{"formula": "Li2GaAlO4", "sg": "C2/m", "case": "-3% biaxial strain in the (010) plane", "xc": "GGA-PBEsol", "energy relative to the unstrained structure [meV per atom]": 16.75, "average in-plane stress (tensile positive) [GPa]": -10.59}
{"formula": "B2 MgSc", "sg": "Pm-3m", "xc": "GGA-PBEsol", "theoretical density [g cm⁻³]": 2.543, "mean nearest-neighbour distance [Å]": 3.086, "cell length a [Å]": 3.563, "mean distance between the scandium site and the 8 closest atoms [Å]": 3.086, "experimental value": "a = 3.597 Å (CsCl type, stoichiometric composition)"}
{"formula": "WTiSi2", "sg": "Pmm2", "xc": "PET-MAD-S 1.6 (machine-learned potential)", "bulk modulus [GPa]": 178}
{"formula": "orthorhombic hafnia", "sg": "Pbca", "xc": "revPBE", "remark": "without LO-TO splitting", "highest-frequency Γ mode without LO–TO splitting [1/cm]": 745, "experimental value": "HfO2 (P21/c): highest zone-centre phonon 773 cm⁻¹ (Raman scattering)"}
{"formula": "monoclinic PtTaAs2Br2", "sg": "Pm", "case": "under uniaxial strain of +0.5% in the [010] direction", "xc": "PBE+D3(BJ)", "cell length a [Å]": 5.901, "lattice parameter b [Å]": 3.277, "c [Å]": 7.463, "theoretical density [g cm⁻³]": 8.488, "mean nearest-neighbour distance [Å]": 2.580, "shortest Ta nearest-neighbour distance [Å]": 2.612}
{"formula": "cubic Ag6MgCl8", "sg": "Fm-3m", "xc": "PET-OMat-S (machine-learned potential)", "formation energy per atom [eV/atom]": -0.9}
{"formula": "rhombohedral CrNaSe2", "sg": "R-3m", "xc": "GGA-PBEsol", "average volume per atom [Å³/atom]": 20, "experimental value": "volume 20.50 Å³/atom (300 K, diffraction)"}
{"formula": "FePtNi", "sg": "P3m1", "case": "+3% biaxial strain in the (0001) plane", "xc": "SevenNet-l3i5 (machine-learned potential)", "average volume per atom [Å³/atom]": 13}